[GGA-PBEsol] Sc2GaN3 in P-3m1: volume = 11 Å³/atom
[non-SCC DFTB (tight binding)] α-cristobalite SiO2 in P43212, no. 96, +1% uniaxial strain parallel to [110]: volume = 14 Å³/atom; vs experiment: unstrained SiO2 (P41212): volume 14.36 Å³/atom (301 K, diffraction)
[GGA-PBE] monoclinic ordered Hf0.25Zr0.25Ti0.5Si in Pm, no. 6: volume = 16 Å³/atom
[DFT-LDA] monoclinic Zn3Cd4BeTe8 in Pm, no. 6, (100) in-plane biaxial strain of +1%: volume = 29 Å³/atom
[PET-OMAD-S (machine-learned potential)] tetragonal NbHfO4 in I41/amd, no. 141: volume = 10 Å³/atom
[PET-MAD-S 1.6 (machine-learned potential)] Al4SbAs3 in P-43m: volume = 25 Å³/atom
[GGA-PBEsol] Pb2ZrTiO6 in I4/m, +0.8% biaxial strain in the (001) plane: volume = 13 Å³/atom
[PET-OMat-S (machine-learned potential)] MoN in P63/mmc, -0.8% biaxial strain in the (0001) plane: volume = 10 Å³/atom; vs experiment: unstrained MoN (P63mc): volume 10.01 Å³/atom (diffraction)
[vdW-DF-cx] B2 AgF: volume = 13 Å³/atom; vs experiment: AgF (Fm-3m): volume 14.89 Å³/atom (diffraction)
[GGA-PBE] rhombohedral TaLi2SbO6 in R3, no. 146, at a pressure of 3 GPa: volume = 11 Å³/atom
[MACE-MPA-0 (machine-learned potential)] rhombohedral ordered In0.5Ga0.5As0.5Sb0.5 in R3m, no. 160: volume = 30 Å³/atom
[GGA-PBE] orthorhombic WTiO5 in Pmc21, no. 26: volume = 17 Å³/atom
[r2SCAN meta-GGA] monoclinic ordered In0.4Ga0.4Al0.2As in Cm, no. 8, +1.5% uniaxial strain parallel to [001]: volume = 25 Å³/atom
[GGA-PBEsol] SnAsF in F-43m, at 1.5 GPa: volume = 19 Å³/atom
[GGA-PBEsol] monoclinic ordered AlSe0.25S0.75 in Pm, no. 6: volume = 23 Å³/atom
[SevenNet-l3i5 (machine-learned potential)] BeY2As2Te in P-6m2: volume = 29 Å³/atom